| Crystal | Symmetry | System | Theory | Result | expt. |
|---|---|---|---|---|---|
| orthorhombic Ir3 Li1 | Imm2 | Pd_Ir defect (next to 8 Ir and 4 Li), dopant: Pd, 16.7% | TPSS | density of electronic states g(E) within roughly 0.4 eV on either side of the Fermi level 0.665 states/eV per atom | - |
| Mg4GaBi | R-3m | - | PBEsol+D3 | density of electronic states g(E) within roughly 0.4 eV on either side of the Fermi level 0.186 states/eV per atom | - |
| tetragonal ordered W₀.₅Mo₀.₅O₃ | P4mm | Nb_W defect, 1 in every 4 substituted | DFT-r2SCAN | theoretical widest gap in the density of states around EF 0.770 eV; theoretical gap between the highest occupied and lowest unoccupied levels 0.000 eV | - |
| (110) tetragonal ordered Ba₀.₅Sr₀.₅O surface | P4/mmm | t_film = 13.6 Å | DFT-PBE | mean distance to the closest neighbouring atom 2.610 Å; film thickness t from the outermost nuclear positions 11.04 Å; shortest nearest-neighbor distance 2.454 Å | - |
| Heusler Ni₂MnIn | - | In_Ni (q = 0) defect, 32-site supercell, all Δμ = 0 relative to the elemental phases | DFT-PBE | defect formation enthalpy ΔHf 1.61 eV | - |
| cubic In1 Sn3 | Fm-3m | - | PBE+D3 | ω_max(Γ) of the simulation cell 81.57 cm^-1 | - |
| monoclinic Mo4 W3 | C2/m | - | DFT-PBE | atomic volume 15.9 Å^3/atom | - |
| trigonal ordered Si₀.₅Ge₀.₅ | P3m1 | As_Ge defect (site 5 of 6), 1 in every 18 substituted | PET-OMat-S (machine-learned potential) | energy of substitution 0.29 eV | - |
| rock-salt ZrN | Fm-3m | neutral C interstitial, 32-atom cell | DFT-r2SCAN | maximum atomic displacement in the host lattice 1.372 Å | - |
| (11-20) trigonal In1 N3 Sc2 surface | P3m1 | t_film = 3.4 Å | DFT-PBE | ionization potential 3.66 eV | - |
| TaWMo2 | P2/m | Zr substituting for Ta, 12.5% Zr | DFT-PBEsol | unit-cell edge length a 2.767 Å; cell length b 4.460 Å; c-axis length 5.266 Å; average distance from the impurity site to the 8 nearest atoms 2.776 Å; ΔV_atom/V_atom 0.467 % | - |
| cubic Li2 O1 | Fm-3m | - | MACE-MPA-0+D3(BJ) (machine-learned potential) | atomic volume 8.0 Å^3/atom | volume 8.23 Å³/atom (diffraction) |